Calculated properties

With DFT-HSE06, we obtain for a Fe dopant on a Si site (next to 2 Si and 6 Zr) in C49 ZrSi₂ (1 in 36) an electronic DOS in a window of about ±0.4 eV centered on the Fermi energy of 0.177 states/eV per atom, a spin polarization P close to the Fermi level of 0.36 %, a total magnetic moment per cell of 3.561 μB and a maximum local spin moment of 3.164 μB. Calculations on Al5 Co1 Cu1 (R3m) with MACE-MPA-0 (machine-learned potential) yield an atomic volume of 14 Å³/atom. With AM05, we obtain for the neutral Ta vacancy in Ga1 Pd9 Ta2 (P4/mmm) (24-atom cell) an electronic DOS in a window of about ±0.4 eV centered on the Fermi energy of 0.520 states/eV per atom. With DFT-r2SCAN, we obtain for a (100)-oriented film of Co2 Ni1 W1 (about 9 Å thick ({110} on the underlying tetragonal axes)) an E_vac − EF of 4.8 eV. With DFT-HSE06, we obtain for Pb substituting for Mg in SrMgAu5 (I-4m2) (1 in 4) an electronic DOS in a window of about ±0.4 eV centered on the Fermi energy of 0.278 states/eV per atom. Calculations on Cd2 Se1 Te2 Zn1 (P3m1) with DFT-r2SCAN yield a lattice parameter a of 4.425 angstrom and a cell parameter along the c axis of 21.83 angstrom. With DFT-HSE06, we obtain for NaCuZnSnS4 (I-4) a calculated energy band gap of 1.8 eV. Calculations on the neutral Ta vacancy in Hf1 Si2 Ta2 (P4/mbm) (30-atom cell) with r²SCAN+SOC yield an electronic DOS in a window of about ±0.4 eV centered on the Fermi energy of 0.316 states/eV per atom. Calculations on a neutral Zr antisite on the Hf site in C1 Hf1 N3 Zr3 (P4mm) (32-atom cell, from the pure elements) with DFT-HSE06 (remark: doubtful: it includes the strain energy of another functional's geometry) yield a formation energy E_f of -0.1 eV. Calculations on a 2D sheet of Ga3 In1 Se3 Te1 (Cm) (1 layer) with r²SCAN+D4 (remark: doubtful) yield an ionisation energy of 5.5 eV. With DFT-HSE06, we obtain for Gd1 Li1 S2 (R3̄m) a net magnetic moment μ of 1.8 μB/atom. Calculations on a (100)-oriented film of Cr1 Ta4 (about 7 Å thick ({210} on the underlying cubic axes), with Hf for the outermost Ta) with DFT-PBEsol yield an average nearest-neighbour interatomic distance of 2.631 angstrom, a thickness between the outermost atoms of 6.532 angstrom and a dNN between a substituted site and the rest of the film of 2.808 angstrom. Calculations on the neutral Li vacancy (site 1 of 6) in Li3 O4 Ta1 (P2/c) (48-atom cell) with DFT-PBEsol yield a total magnetic moment per cell of 0.990 μB and a maximum local spin moment of 0.171 μB. With DFT (LDA), we obtain for I substituting for Br (next to 3 Mn) in a sheet of PbMn2Br6 (1 in 18) a total magnetic moment per cell of 30 μB and a maximum local spin moment of 4.784 μB. Calculations on the (110) surface of Ca2NiCuSn4 (Amm2) (7.8 Å film) with r²SCAN+rVV10 yield an electronic DOS in a window of about ±0.2 eV centered on the Fermi energy of 0.602 states/eV per atom. With PET-OMAD-S (machine-learned potential), we obtain for an Y dopant on a Zr site in Al6 Mo1 Zr1 (P4/mmm) (1 in 4) a substitutional energy of 1.0 eV. With optB88-vdW, we obtain for an Ag dopant on a Mn site (next to 4 Al and 4 Mn) in Al1 Co1 Mn2 (F4̄3m) (25% Ag) (remark: doubtful: the moment doesn't fit the electron count, so bands are partly filled on this k-mesh) a total magnetic moment per cell of 10.69 μB and a maximum local spin moment of 3.048 μB. Calculations on the neutral Sb vacancy (site 1 of 3) in Sb3 Sc1 Se6 (Cm) (30-atom cell) with r²SCAN0 (remark: doubtful) yield a total magnetic moment per cell of 1 μB and a maximum local spin moment of 0.131 μB. With r²SCAN+rVV10, we obtain for a Fe dopant on an Ag site in chalcopyrite AgAlS₂ (1 in 8) a total magnetic moment per cell of 3 μB and a maximum local spin moment of 2.740 μB. Calculations on the rutile VO₂(101) surface (4.8 Å film) with PBEsol+SOC yield an E_vac − EF of 5.1 eV. As measured, VO2 (P21/c) has a work function of 4.81 eV. Calculations on Al3 Pt5 (Pbam) with r²SCAN+rVV10 yield an electronic DOS in a window of about ±0.4 eV centered on the Fermi energy of 0.274 states/eV per atom. With optPBE-vdW, we obtain for Ni substituting for Al in Fe2CoAl4 (I4/mmm) (1 in 16) (remark: doubtful: the average over energy may be far from the value at the Fermi level itself, and can even change the other way) an electronic DOS in a window of about ±0.4 eV centered on the Fermi energy of 0.910 states/eV per atom. Calculations on Fe3 S4 (C2/m) with BLYP yield an atomic volume of 15 Å³/atom. In the lab, Fe3 S4 (R-3m) shows a volume of 17.13 Å³/atom (diffraction). With r²SCAN+rVV10+SOC, we obtain for an Al dopant on a B site in B1 Ca1 Ni3 Pd1 (P6/mmm) (1 in 6) an electronic DOS in a window of about ±0.4 eV centered on the Fermi energy of 0.552 states/eV per atom.